DFT results

PET-MAD-S 1.6 (machine-learned potential) run on ScAgCuGa (F4̄3m) finished: formation enthalpy = -0.31 eV atom⁻¹
HSE06 run on Ta₂Pd₅Ir₅ (P2/c), 2/2 SL finished: electronic density of states near the Fermi level (within about 0.4 eV) = 0.504 states/eV per atom
HSE06 run on Hf2Zr2RuRh3 (Cm), 2 + 2 superlattice finished: computed energy band gap = 0.00 eV
r2SCAN run on Ca2Sn4Se3S3 (P2/m), 1 + 1 superlattice finished: formation enthalpy = -1.02 eV atom⁻¹
HSE06 run on CaZnP (C2/m) finished: average bond length from Zn to its 4 closest atoms = 2.553 Å
MACE-MPA-0 (machine-learned potential) run on orthorhombic LaTaO₄ finished: cell volume per atom = 14.1 Å³/atom; vs observed: volume = 13.63 Å³/atom (diffraction)
BEEF-vdW run on Mn₂Ga₂Se₅, nanosheet, bilayer, one layer rotated by 180°, Se over deeper-lying Se finished: electronic density of states near the Fermi level (within about 0.2 eV) = 0.204 states/eV per atom, maximum spin magnetic moment on a single atom = 4.292 μ_B
LDA run on FeRuN4 (P21212), 2 + 2 superlattice finished: formation enthalpy = -0.16 eV atom⁻¹
HSE06 run on BaSbO3 (C2/m) finished: mass per unit volume = 6.734 g/cc, average nearest-neighbor distance = 2.186 Å, unit-cell edge length a = 10.36 Å, b = 5.976 Å, lattice parameter c = 6.001 Å, lattice angle β of the conventional cell = 125.3 °
MS1 run on CsAuSeS (Pmc2₁), 2/2 SL (remark: doubtful) finished: hole effective mass (harmonic mean over directions) = 1.292 m_e
PBEsol run on TiFe₄Zn (F4̄3m) (remark: doubtful) finished: formation enthalpy = -0.19 eV atom⁻¹
PBEsol run on MgZnC (R3̄m), 4/4 SL finished: cell volume per atom = 12.2 Å³/atom
r2SCAN run on V₂FeRu (P4/mmm), 1/1 SL finished: magnetization M = 0.40 μB per atom
r2SCAN run on NiAuSn₄ (P4/mmm) finished: formation enthalpy = -0.06 eV atom⁻¹
PBEsol run on WMoRuRh (P4/mmm), 2/2 SL finished: formation enthalpy = -0.07 eV atom⁻¹
HSE06 run on LaYTa₂O₈ (P2), 1/1 SL finished: computed energy band gap = 5.60 eV
HSE06 run on HfZrN₂O (I4mm) finished: computed energy band gap = 2.86 eV
PBEsol run on Pd2Pt2CoNi (P4mm), 1 + 1 superlattice finished: cell volume per atom = 13.5 Å³/atom
GW (G0W0 from PBE) run on NaLiTa₂O₆ (R3), 1/1 SL finished: computed energy band gap = 5.03 eV
r2SCAN run on MnNiN (P21212), 2 + 2 superlattice (remark: doubtful: it includes the strain energy of another functional's geometry) finished: formation enthalpy = -0.13 eV atom⁻¹
r2SCAN run on Ti₂SiGe (P2₁/c), 2/2 SL finished: cell volume per atom = 15.3 Å³/atom
LDA run on Pt₄NiCu₃ (P4/mmm) finished: magnetization M = 0.16 μB per atom
PBEsol run on La₂Co₂Si₃Ge₃ (Pmm2), 1/1 SL finished: computed energy band gap = 0.00 eV
PBEsol run on CsKNbVN₄ (F4̄3m), 1/1 SL finished: formation enthalpy = -0.80 eV atom⁻¹